1. ZrO2 (space group C2/m): DFT-r2SCAN volume 14.9 Å³/atom [experimental value: ZrO2 (P21/c): volume = 11.73 Å³/atom (298 K, diffraction)]
2. cubic diamond (carbon), -1.5% uniaxial strain along [110]: PET-OMat-S (machine-learned potential) volume 5.6 Å³/atom [experimental value: unstrained C (Fd-3m): volume = 5.67 Å³/atom (313 K, diffraction)]
3. Mg2Ta2O7 (space group C2/m): optB86b-vdW+U volume 13.7 Å³/atom
4. AuLaPt2 (space group C2/m, monoclinic): DFT-r2SCAN volume 19.6 Å³/atom
5. Co4CuY5 (space group P4/mmm, tetragonal): DFT-PBEsol volume 18.3 Å³/atom
6. Co5Ge4NiPd2 (space group Fmm2, orthorhombic): DFT-PBEsol volume 12.6 Å³/atom
7. C3HfZr2 (space group P3m1, trigonal): DFT-HSE06 volume 16.2 Å³/atom
8. Al4Cu4Mo3V (space group I4mm, tetragonal), at 4 GPa: r2SCAN+SOC volume 13.5 Å³/atom
9. CoInIrSc (space group F-43m, cubic): GAM volume 16.3 Å³/atom
10. Au2HfSc2 (space group P-3m1, trigonal): HSEsol volume 21.5 Å³/atom
11. IrZnCuGa (space group F-43m): MS0 volume 13.2 Å³/atom
12. YCuMnGe2 (space group I-4m2), +0.75% uniaxial strain along [110]: DFT-HSE06 volume 18.0 Å³/atom
13. AlOPSe3 (space group P1, triclinic): DFT-PBEsol volume 23.4 Å³/atom
14. ordered Cd0.5Zn0.5O (space group P3m1, trigonal): DFT-PBEsol volume 13.8 Å³/atom
15. Ti6MoW3Al2 (space group I4mm): EAM (force field) (remark: doubtful: it relaxed to a cell whose proportions differ from the given one's by over 8%) volume 17.0 Å³/atom
16. YScCu (space group I4mm): DFT-r2SCAN volume 22.5 Å³/atom